When cotunnite-type calcium hydride is calculated with DFT-r2SCAN, the computed direct gap Eg,dir is 4.248 eV.
We ran DFT-PBEsol on zinc(II) oxide (Fm-3m) (on the lattice of NiO) and found that its mean nearest-neighbor separation is 2.057 angstrom and its avg. NN distance at the Zn site (6 neighbors) is 2.057 angstrom.
We ran PBE+D3(BJ) on Co5SbO12 (C2/m) (+0.75% shear strain between [010] and [001]) and found that its magnetic moment per atom is 0.2 μB per atom.
We ran DFT-r2SCAN on SrAlSi (P-6m2) (remark: without LO-TO splitting) and found that its top zone-centre optical mode is 435 1/cm.
When AgCuO2 (C2/m) (-3% biaxial strain in the (001) plane) is calculated with PBE+rVV10L, the volume per atom is 12 Å³/atom. In experiments on unstrained AgCuO2 (R-3m), the volume is 12.39 Å³/atom (diffraction).
When HfNbC2 (P-6m2) (on the lattice of TiNbC2) is calculated with DFT-PBE, the mean nearest-neighbor separation is 2.233 angstrom and the avg. NN distance at the Hf site (6 neighbors) is 2.276 angstrom.
When CaNi2P2 (I4/mmm) (+1.2% uniaxial strain along [001]) is calculated with MACE-MPA-0 (machine-learned potential), the volume per atom is 14 Å³/atom.
We ran DFT-PBEsol on Ba3EuSi8 (Cmmm) and found that its magnetic moment per atom is 0.6 μB per atom.